First-principles data

Crystal; Space group; Case; Theory; Remark; Result; measured
individual Ir atom on a free-standing 1H-MoSe2 membrane with a defect cut from its upper face by removing one Mo and three Se atoms bonded to it; -; -; HSE06+rVV10 on r2SCAN+rVV10 geometries; "the same calculation in r2SCAN+rVV10 missed its lab check; the top is a crossing of two electronic states"; "energy relative to the free atom (at the transition state for passing through) -7.33 eV; energy relative to an adatom on the pristine sheet (at the transition state for passing through) -4.53 eV"; -
zirconium diboride; P6/mmm, no. 191; bound H–vacancy pair, with the vacancy on the Zr site,, H at a site neighboring 1 B; r2SCAN; not checked against measurements; "binding energy of interstitial H to the vacancy (positive if they attract, without zero-point energy) 1.17 eV; binding energy of interstitial H to the vacancy (positive if they attract, with zero-point energy) 1.21 eV"; -
the aqueous oxidation of the Si-Si bond of SiH2(OH)-SiH2BH3⁻ (a cluster model of boron-doped silicon) by peracetic acid; -; 3 further explicit waters, etchant at 1 mol/L, multistep oxidation; PBE0-D3(BJ)/SMD//B3LYP-D4; "this method missed its lab check; the change with temperature is unreliable"; log10 of the Eyring rate per bond in s⁻¹ (80 °C, 1 mol/L of etchant) -2.2; -
gaseous Ti(OtBu)2⁺; -; doublet, cation of: bis(tert-butoxo)titanium; ωB97X-D3(BJ); -; "Hirshfeld charge on the Ti atom 0.97 e; Hirshfeld charge on each tert-butoxo ligand 0.02 e; Hirshfeld spin population on the Ti atom 1.01; Hirshfeld spin population on each tert-butoxo ligand 0.00"; -
decomposition of adsorbed Si(CH3)(OH) to adsorbed SiCH3 and adsorbed OH on the Mo(110) surface; -; -; harmonic transition-state theory on optB88-vdW//rev-vdW-DF2; the same calculation in rev-vdW-DF2 missed its lab check on barriers; "log10 of the forward rate constant in s⁻¹ (200 °C) 11.1; log10 of the forward rate constant in s⁻¹ (300 °C) 11.5; log10 of the forward rate constant in s⁻¹ (400 °C) 11.7; log10 of the backward rate constant in s⁻¹ (300 °C, per site at unit coverages) 4.8"; -
amorphous InGaZnO4 of low density (5.53 g/cm³); -; "O atom (bonded to 2 In and 2 Zn; 3.47 Å from the defect) at an O vacancy (charge 0; the missing O was bonded to 1 Ga and 2 Zn; nearest metals Ga at 1.4 Å, Zn at 1.8 Å, Ga at 2.9 Å, Zn at 3.1 Å and Ga at 3.8 Å)"; HSE06 on r2SCAN geometries; "such values missed their lab check; a learned potential made the glass"; quadrupole coupling C_Q of ¹⁷O -3.32 MHz; -
SiO2 (amorphous, 4.1 surface OH per nm²); -; "C atom (in C7H8OSi; bonded to 2 C and Si) of the adsorbed product of the step O-H* + O-SiPh(OMe)2* → (O)2SiPh(OMe)* + MeOH (earlier: SiPh(OMe)3 binds at O-H and loses OMe as MeOH), areal coverage of 0.69 per square nanometer"; r2SCAN ΔSCF on r2SCAN+rVV10 geometries; "its lab check passed, but had no case like this; one small patch, and a learned potential made the glass; the surface is metastable, as it has a lower form; the product may have lower forms"; core-level C 1s binding energy (from the vacuum level of the adsorbate-free surface, calibrated to one measured line) 289.94 eV; -
the reaction AlCl2I* → AlClI* + Cl* on Al/Ni-terminated NiAl(110); -; -; rev-vdW-DF2; "this method missed its lab check; a pose with a barely broken bond is lower"; activation barrier from the adsorbed reactant 0.48 eV; -
B2 YAl; -; r2SCAN-optimized geometry; r2SCAN+SOC; -; "ballistic conductance per area (across the (001) plane) 0.322 ×10¹⁵ S/m²; ballistic conductance per area (across the (110) plane) 0.330 ×10¹⁵ S/m²; ballistic conductance per area (across the (111) plane) 0.327 ×10¹⁵ S/m²"; -
a-Al2O3 with an OH site density of 7.2 sites/nm²; -; "Mo(CO)6 adsorbed on a full inhibitor layer of benzenethiol (bound by PhSH + OH* → C6H5S* + H2O; 2.7 per nm²), less one molecule per cell,, in-plane cell area 1.11 nm²"; r2SCAN+rVV10; "a better pose may have been missed; one patch of a glass that a learned potential made; the slab has a lower form"; "shortest distance from the molecule's O to the surface's Al 2.27 Å; height of the precursor's Mo above the undisturbed layer's top heavy atom 1.3 Å; net Bader charge of the adsorbed molecule -0.05 e"; -
F⁻ production by DEA to gas-phase CF3CH2I with CH2ICF2 as the neutral fragment; -; parent molecule: 1,1,1-trifluoro-2-iodoethane; B2GP-PLYP-D3(BJ)//ωB97X-D3(BJ); not checked against measurements; thermochemical threshold energy at 0 K 1.73 eV; -
Mo2IrB2; Pnnm, no. 58; axis convention c < a < b; r2SCAN; -; "lattice constant a 7.354 Å; lattice constant b 9.398 Å; lattice constant c 3.239 Å"; a = 7.356, b = 9.422, c = 3.231 Å (diffraction, on the paper's own axes)
BaPdSb2; Cmcm, no. 63; r2SCAN-optimized geometry with lattice parameters a < c < b; HSE06 + Boltzmann transport with a constant mean free path; "the same calculation in r2SCAN missed its lab check; without dispersion, so weakly bound layers or chains may lie too far apart; so anisotropic that a polycrystal's value can lie far from the mean"; "ordinary weak-field Hall coefficient at 295 K (negative if electron-like) (field along a) -6.50 ×10⁻¹⁰ m³/C; ordinary weak-field Hall coefficient at 295 K (negative if electron-like) (field along b) 3.58 ×10⁻¹⁰ m³/C; ordinary weak-field Hall coefficient at 295 K (negative if electron-like) (field along c) 26.8 ×10⁻¹⁰ m³/C; ordinary weak-field Hall coefficient at 295 K (negative if electron-like) (averaged over directions) 7.96 ×10⁻¹⁰ m³/C"; -
zinc-blende Si0.5Ge0.5; F-43m, no. 216; vacancy–boron complex (V(Si)–B(Si)), an ordered alloy, charge 0, spin 1/2, about Cs symmetry, nucleus: Ge with 3 Si at 2.40 to 2.41 Å, with the most spin; HSE06; the isotropic part lacks core polarization; "principal ⁷³Ge hyperfine value (smallest in size) -154 MHz; principal ⁷³Ge hyperfine value (middle in size) -154 MHz; principal ⁷³Ge hyperfine value (largest in size) -213 MHz"; -
gas-phase silyl group transfer between ZrCl4 and SiH4 producing Zr(SiH3)Cl3 and HCl; -; -; ωB97X-D3(BJ); -; "Zr-Si distance (new bond in the first product) 2.69 Å; Zr-Si Mayer bond order (new bond in the first product) 0.97; Hirshfeld charge on the Zr in the first product 0.56 e; H-Cl distance (new bond in the second product) 1.28 Å; H-Cl Mayer bond order (new bond in the second product) 0.99"; -
monoclinic HfO2; P21/c; Al on Hf's site next to F on O's site, charge +1, spin 1/2, on the O site with 3 Hf at a mean 2.08 Å, about C1 symmetry, nucleus: Hf with 6 O at 2.02 to 2.23 Å and 1 F at 2.21 Å, 2.19 Å from the atom with the most spin; HSE06; "a lower, rearranged state exists; the isotropic part lacks core polarization"; "isotropic ¹⁷⁷Hf hyperfine coupling a -13.3 MHz; axial ¹⁷⁷Hf hyperfine coupling b (A∥ = a + 2b) 0.91 MHz"; -
an isolated pair of neutral Mo and Lu atoms; -; lowest electronic state found; scalar-relativistic r2SCAN; -; "highest occupied orbital energy (0.8 Å apart) -5.58 eV; highest occupied orbital energy (0.9 Å apart) -4.60 eV; highest occupied orbital energy (1 Å apart) -4.13 eV; highest occupied orbital energy (1.1 Å apart) -3.89 eV; highest occupied orbital energy (1.2 Å apart) -3.79 eV; highest occupied orbital energy (1.3 Å apart) -3.73 eV"; -
short-circuited Pd(001)/KNbO3(001)/Pd(001) capacitor with a tetragonal P4mm film; -; 17 cation planes thick, ending in KO, fcc Pd strained to fit the film, abrupt single-domain model, planes counted from the interface that the polarization points away from; r2SCAN+rVV10; not checked against measurements; "mean cation Bader charge in cation plane 1 0.79 e; mean cation Bader charge in cation plane 2 2.84 e; mean cation Bader charge in cation plane 3 0.83 e; mean cation Bader charge in cation plane 4 2.86 e; mean cation Bader charge in cation plane 5 0.83 e; mean cation Bader charge in cation plane 6 2.86 e"; -
aluminum nitride; -; silicon–carbon complex (Si(Al)–C(N)), ground-state configuration in each charge state; HSE06; not checked against measurements; "relaxation volume (charge +1, Fermi level at the valence band top) 0.5 Å³; relaxation volume (charge +1, Fermi level at the conduction band bottom) 7.5 Å³; slope of the formation energy with tensile biaxial strain in the (001) plane (charge +1, Fermi level at the valence band top) 42 meV/%; slope of the formation energy with tensile strain under uniaxial stress along [100] (charge +1, Fermi level at the valence band top, minimum over orientations) 13 meV/%; slope of the formation energy with tensile strain under uniaxial stress along [100] (charge +1, Fermi level at the valence band top, maximum over orientations) 19 meV/%"; -
CH2CHCH adsorbed on the Hf/N termination of HfN(100); -; -; rev-vdW-DF2; -; "net Bader charge on the adsorbate -1.23 e; work function change on adsorption (one adsorbate per 1.03 nm²) 0.44 eV; highest harmonic wavenumber of the adsorbate 2965 cm-1"; -
2H-WSe2:As (P63/mmc, [As] = 5.0×10²⁰ cm⁻³, 1.56% of Se sites); -; bulk layered material, ordered neutral dopants, lattice constants fixed at pristine r2SCAN+rVV10 values, SOC neglected; LAK on r2SCAN+rVV10 geometries; the same calculation in HSE06 missed its lab check; calculated change in the band gap on doping (between the host-like band edges) -0.041 eV; -
single Au atom on suspended monolayer h-BN with a B monovacancy, 6% biaxial tension applied; -; as adsorbed; r2SCAN+rVV10; -; "Bader charge of Au 0.74 e; Hirshfeld moment of Au 0.78 μB; net spin moment 2 μB; shortest Au-N distance 2.02 Å"; -
YAl3N4; Cm; Cu on Y's site, an ordered alloy; G₀W₀@r2SCAN + r2SCAN relaxation energies; "less sure for a partly filled d or f shell; the host's gap may be too narrow; not converged with the cell's size; not checked against measurements"; transition level above valence band (-1/-2) 3.15 eV; -
a shorted capacitor of wurtzite Al0.67Sc0.33N (0001) between Al(111) electrodes; -; 8 cation planes thick, ordered alloy with zigzag chains of the rarer cation, fcc Al strained to fit the film, abrupt single-domain model, with 1/3 N removed for each outermost cation at its top interface, polarized away from the top interface; RPBE on r2SCAN+rVV10 geometries; "not checked against measurements; an electrode reconstructed in the reference capacitor"; shift of the top interface's electron barrier from the stoichiometric interface's -0.19 eV; -
loss of one Cl atom from adsorbed IrCl2 to the Al/Ir-terminated IrAl(110) surface, leaving IrCl* and Cl*; -; -; r2SCAN+rVV10//rev-vdW-DF2; "the same calculation in rev-vdW-DF2 missed its lab check; only an estimate, as no saddle converged"; activation barrier from the adsorbed reactant 0.45 eV; -
niobium; Im-3m, no. 229; unsupported nanowire of diameter 0.99 nm with its axis along [111], made, 12-atom repeat unit; PBEsol + non-self-consistent spin-orbit coupling on rescaled r2SCAN geometries; "the relaxation wasn't fully converged; functionals differ widely on its moments"; density of states at the Fermi level 1.56 states/(eV atom); -
Zr2NiP; P21/m, no. 11; geometry optimized at the r²SCAN level, axis convention b < a < c; r2SCAN + Boltzmann transport with a constant mean free path; not checked against measurements; "transverse orbital magnetoresistance Δρ/ρ (averaged over three axes, with field times mean free path at 100 T nm) 1.5 %; transverse orbital magnetoresistance Δρ/ρ (averaged over three axes, with field times mean free path at 1000 T nm) 40 %; longitudinal orbital magnetoresistance Δρ/ρ (averaged over three axes, with field times mean free path at 100 T nm) 0.63 %; longitudinal orbital magnetoresistance Δρ/ρ (averaged over three axes, with field times mean free path at 1000 T nm) 16 %"; -
N dangling bond (backed by three Ga) with O in place of the N near the interface of Si3N4 on the polar faces of GaN; -; depth 1.0 Å in the GaN, N-polar (000-1) face against Si3N4, interface 2; r2SCAN; "one site in one model; not checked against measurements"; passivation reaction energy (negative if exothermic) exchanging atoms with O2 molecules and N2 molecules (Fermi level at mid-gap of GaN) -3.91 eV; -
amorphous Si3N4 with 4.3 NH2 and 4.3 NH per 100 Å² of surface; -; (diisopropylamino)silane adsorbed, 1.16 nm² surface unit cell, gas-phase pressure of 10 Pa; transition-state theory on ωB97M-V//r2SCAN+rVV10; "not checked against measurements; one patch of a glass that a learned potential made; the slab has a lower form"; log10 of the equilibrium fractional coverage by the intact molecule, ignoring reactions (250 °C) -7.0; -
gas-phase dissociative ionization e⁻ + GeCl3(NEt2) → GeCl3⁺ + NEt2 + 2 e⁻; -; -; B2GP-PLYP-D3(BJ)//ωB97X-D3(BJ); not checked against measurements; thermochemical threshold energy at 0 K 11.61 eV; -
vacuum-separated ZrO2 (110) slab containing 8 cation layers and constructed from the monoclinic structure (space group P21/c); -; 2 N substituted for 3 O, 1× per 39 Å² surface cell on each side; r2SCAN+rVV10; "not checked against measurements; the k-mesh can miss a band edge"; electron affinity (from the bulk band edge, mean of both faces) 1.75 eV; -
gas-phase ion-pair formation e⁻ + Co(CO)2(NO)(CNMe) → Co(CO)2(NO)⁺ + CNMe⁻ (as loosely held pieces) + e⁻; -; CNMe: methyl isocyanide; ωB97M-V//ωB97X-D3(BJ); "not checked against measurements; far from the other functionals; spin-contaminated"; thermochemical threshold energy at 0 K 8.89 eV; -